Calculated properties

derived from a search for surface states (r²SCAN) gives trigonal Y₂CF₂ (P3̄m1) a surface band gap as a percentage of the bulk gap at the semi-local level of 93 %.
r2SCAN predicts that the (110) surface of tetragonal Nb₄CuSiSb₂ (I4/mcm) (alt. termination) has a γ_surf of 1.10 J/m^2.
r²SCAN+rVV10 predicts that MgSnCl6 (R-3) has an E_f of -1.54 eV atom⁻¹.
r2SCAN gives monoclinic ordered Mg₀.₈Zn₀.₂O (C2/m) a crystal density of 4.30 g/cm^3 and a cohesive energy per atom of 4.94 eV atom⁻¹.
VASP (HSE06 on PBE+U geometries) predicts that Sr in 10 nm of Ga22In14N36 has a defect level position above Ev of 0.8068 eV, a capture barrier for electrons of 0.218 eV, a base-10 logarithm of the SRH lifetime τ_SRH of -7.17 s and a log₁₀ η_IQE (J = 10 A/cm²) of 1.51 %.
r2SCAN gives trigonal Mg₃Ti₂O₅ (P3̄m1) a bulk modulus B0 of 200 GPa.
r²SCAN+rVV10 predicts that trigonal Cs₆PdS₂ (P3̄1m) has a V/N of 44.6 A^3/atom.
PBE gives RhBe (B₂) for Be richness = 0.6 a mean electron work function of 4.29 eV and an average surface stress of -0.459 N/m.
r2SCAN predicts that monoclinic CaRhF₅ (C2/c) has a crystal density of 3.82 g/cm^3, an energy relative to competing phases of 33 meV atom⁻¹ and a cohesive energy per atom of 4.52 eV atom⁻¹.
Quantum ESPRESSO (PBE, equivalent core) gives the NC–Si–CH₂–Si–CCH surface dimer a Si 2p binding energy shift of the left atom of 0.82 eV and a Si 2p core-level shift of the right atom of 0.56 eV.
r2SCAN predicts that LiTa3N4 (Pm-3m) has a crystal density of 12.51 g/cm^3, an energy relative to competing phases of 156 meV atom⁻¹, a cohesive energy per atom of 6.80 eV atom⁻¹ and a N(EF) of 0.26 per eV per atom.
r2SCAN gives SmF3 (Pnma) a degree of elongation of the equilibrium particle shape of 1.01, a flatness of the crystal's equilibrium form of 1.06, an area-weighted mean surface energy from the Wulff construction of 0.72 J/m^2 and an energy of formation for a particle 5 nanometres in size of -4.412 eV atom⁻¹.
r2SCAN predicts that Ca2ZrNbSb2 (P-4m2) has a V/N of 25.7 A^3/atom.
r2SCAN predicts that orthorhombic Na₄ZnBeO₄ (I222) has a V/N of 11.7 A^3/atom.
HSE06 gives monoclinic In₂O₂(CO₃) (Cm) a computed minimum direct band gap of 3.58 eV.
r2SCAN gives the (001) surface of tetragonal YSc₄CO₄ (I4/m) a γ_surf of 1.03 J/m^2.
Our DFT code (r²SCAN) predicts that Mo(100)|MgO|CaO|MnO at −2% strain has an electronic work function φ of 2.69 eV, a ΔE_ordering of 15.2 meV, a thin-film stress of -3.56 N/m and a work of separation of 2.84 J/m^2.
VASP (PBEsol with hybrid band edges) predicts that GaAs, doped with 10^19.83 cm⁻³ Be, grown at 875 °C with anion share 0.6 has a log10 of the free hole concentration p in cm⁻³ of 19.83, a thermal ionisation energy of the acceptor of 0.0202 eV, a log10 of the solubility limit in cm⁻³ of 20.33 and a dopant chemical potential relative to saturation of -0.193 eV.
Our DFT code (PBEsol) predicts that Si: silicon with 1 C, 1 F and 1 H added, and 3 Si removed, in charge state −1, structure c1e976 has an E − E_start of -0.68 eV.
r2SCAN gives orthorhombic RbNaPd₄P₄ (Pmc2₁) an E_f of -0.52 eV atom⁻¹.
r2SCAN predicts that orthorhombic NaVO₂(OH)₂ (Fdd2) has a self-trapped hole (STH) binding energy of 0.70 eV and a separation between the STH level and the top of the valence band of 2.26 eV.
PBE predicts that orthorhombic YPb₂ (Cmcm) has a magnetization M of 0.00 μ_B/atom.
Experimentally, NaBS2 (R-3c) has a volume of 20.65 Å³/atom (diffraction). r2SCAN gives rhombohedral sodium metathioborate (R3̄c) a V/N of 20.5 A^3/atom.
r2SCAN predicts that tetragonal YZrF₇ (P4₂nm) has a magnetization M of 0.00 μ_B/atom.
r2SCAN gives orthorhombic PuRh (Cmcm) a crystal density of 13.52 g/cm^3, a cohesive energy per atom of 4.97 eV atom⁻¹ and a N(EF) of 1.04 per eV per atom.
vdW-DF3-opt2 gives rhombohedral TlBiCl₆ (R3̄) a magnetization M of 0.00 μ_B/atom.
Our DFT code (r²SCAN) predicts that sodium-doped SnS with a dopant concentration of 10^19.58 cm⁻³, grown at 520 °C and anion share 1 has a log10 of the free hole concentration p in cm⁻³ of 20.12, a thermal ionisation energy of the acceptor of 0.00141 eV, a log10 of the compensating charge concentration in cm⁻³ of 13.79 and a dopant chemical potential relative to saturation of -0.265 eV.
Experimentally, KHF2 (α, I4/mcm) has a density of 2.37 g/cm³ (relative density). r²SCAN+rVV10 gives cubic potassium bifluoride (Pa3̄) a crystal density of 2.13 g/cm^3, an energy relative to competing phases of 28 meV atom⁻¹ and a cohesive energy per atom of 3.69 eV atom⁻¹.
Our DFT code (r²SCAN, Freysoldt) predicts that complex of four-coordinated O with neighboring Ti and Mg atoms in Y₂O₃ under Δμ(O) = −2 eV conditions (remark: Fermi level 2 eV below the conduction edge) has a ΔEf of 1.07 eV.
r2SCAN predicts that the (310) surface of filled skutterudite PrFe₄P₁₂ (treated as non-magnetic) has a workfunction of 4.16 eV.
Experiment gives Na2WO4 (Fd-3m) a volume of 13.59 Å³/atom (298 K, diffraction). r2SCAN gives Na2WO4 (Cmcm) a V/N of 15.0 A^3/atom.
LDA predicts that tetragonal Th₃RuSb₃ (I4̄m2) has a crystal density of 9.80 g/cm^3 and a N(EF) of 0.47 per eV per atom.